First-principles data

rhombohedral AgK3Te [R3c] / hybrid DFT (HSE06) / calculated electronic band gap 2.12 eV
monoclinic AuB6Na5Nd4O18 [Cm] / hybrid DFT (HSE06) (remark: 4f levels left out) / calculated E_g^dir 4.90 eV
cubic Cl16Li12Si [I-43m] / DFT (r2SCAN) / shear elastic modulus 14 GPa / E-modulus 34 GPa
L12 Rh3Ta [Pm-3m] / DFT (r2SCAN) / average energy of a set of vacancies 2.77 eV
BaMgSb [P4/nmm] / DFT (r2SCAN) / maximum atomic magnetic moment μ_max 0.27 μ_B / spontaneous magnetization 0.11 T / abs(P(E_F)) 67 %
hexagonal Ba3Pd2 [P63/mmc] / DFT (r2SCAN) / shear elastic modulus 6 GPa / E-modulus 16 GPa
(100)-oriented orthorhombic Ag2Al5Ti surface [Pmma], slab: large / DFT (r2SCAN) / energy of fluorine adsorption with the regularized-restored SCAN (r²SCAN) functional -1.73 eV
monoclinic Al2As2Ni2O9 [P21/m] / r2SCAN+U / bulk modulus K 135 GPa
monoclinic dibarium ferrite (Ba2Fe2O5) [P21] / r2SCAN+U / total magnetic moment per atom 0.00 Bohr magnetons per atom
orthorhombic BiCY3 [Cmmm] / DFT (r2SCAN) / heat of formation -0.71 eV/atom
Cd2ZnSe3 [Imm2] / derived from HSE06, and from the study of doping limits (r2SCAN+rVV10, against HSE06's band edges) / width of the Fermi-level window between the doping limits 2.63 eV
orthorhombic AsIn2O8V [Pmc21], neutral vacancy on the O sublattice (v(O)), O-rich conditions / DFT (r2SCAN) / defect formation enthalpy ΔH_f 2.40 eV
KBaVO4 [Pnma] / PBE0 / calculated E_g^dir 6.55 eV / mass density 4.03 g/cm3
Sr3NiNb2O9 [P-3c1], face: (1 0 4) / DFT (r2SCAN) / area fraction of {104} facets in the Wulff shape 39 %
Ca3YS4 [Pmmm] / DFT (r2SCAN) / mean atomic volume 22.3 A^3/atom
tetragonal BaF3LuO2S4Si2Sr [P-4m2] / DFT (r2SCAN) / heat of formation -2.66 eV/atom
orthorhombic HfK3Lu3NO7Rb [Pmc21] / r2SCAN+rVV10 / mass density 7.08 g/cm3 / E_compound − E_competing phases 18 meV atom⁻¹ / cohesion energy 5.87 eV/atom
monoclinic Ge12KLi2NaP12 [Pm] / r2SCAN+rVV10 / mass density 3.60 g/cm3 / E_compound − E_competing phases 36 meV atom⁻¹ / cohesion energy 3.64 eV/atom
SnV4O12 [P-1] / DD-RSH-CAM with spin-orbit coupling / calculated E_g^dir − E_g (DD-RSH-CAM) 0.01 eV
HfSnSe4 [Pmc21] / r2SCAN+rVV10 / mass density 6.49 g/cm3 / E_compound − E_competing phases 58 meV atom⁻¹ / cohesion energy 4.43 eV/atom
tetragonal Al2Cl12Ga2HgS16Zn15 [P-4] / hybrid DFT (HSE06) / calculated band gap including spin-orbit coupling 2.85 eV
Ag3CrF6 [C2/c] / DFT (r2SCAN) / heat of formation -1.97 eV/atom
monoclinic NbTe4Ti [C2/m], ISPIN = 1 / r2SCAN+D4 / heat of formation -0.69 eV/atom
(102)-oriented orthorhombic AsNiZn surface [Pnma], ISPIN = 1 / DFT (r2SCAN) / E_vac − E_F 4.44 eV
Mo2Ga3 [P4/mbm], (211) surface / DFT (r2SCAN) / surface energy 0.93 J/m²
Mg3Zr2S5 [P63/mmc] / DFT (r2SCAN) / total magnetic moment per atom 0.00 Bohr magnetons per atom
tetragonal sodium thiophosphate / hybrid DFT (HSE06) / calculated E_g^dir 3.44 eV / mass density 2.19 g/cm3 / E_compound − E_competing phases -44 meV atom⁻¹; vs experiment: band gap 4.05 eV (powder, UV-vis diffuse reflectance); Na3PS4 (cubic, I-43m): density 2.2 g/cm³ (approximate value)
(151)-oriented monoclinic NNd5Se4 surface [C2/m] / DFT (PBEsol) / surface energy 0.61 J/m²
rhombohedral GaSeSi3 [R3m] / HSE06+D3 / mass density 3.62 g/cm3
anti-CdI2-type dititanium oxide [P-3m1] / DFT-LDA / bulk modulus K 211 GPa
InSn2Bi [Pmmn] / r2SCAN+rVV10 / bulk modulus K 54 GPa
monoclinic HfNa6S9Sn2 [C2/m] / r2SCAN+rVV10 / mean atomic volume 20.7 A^3/atom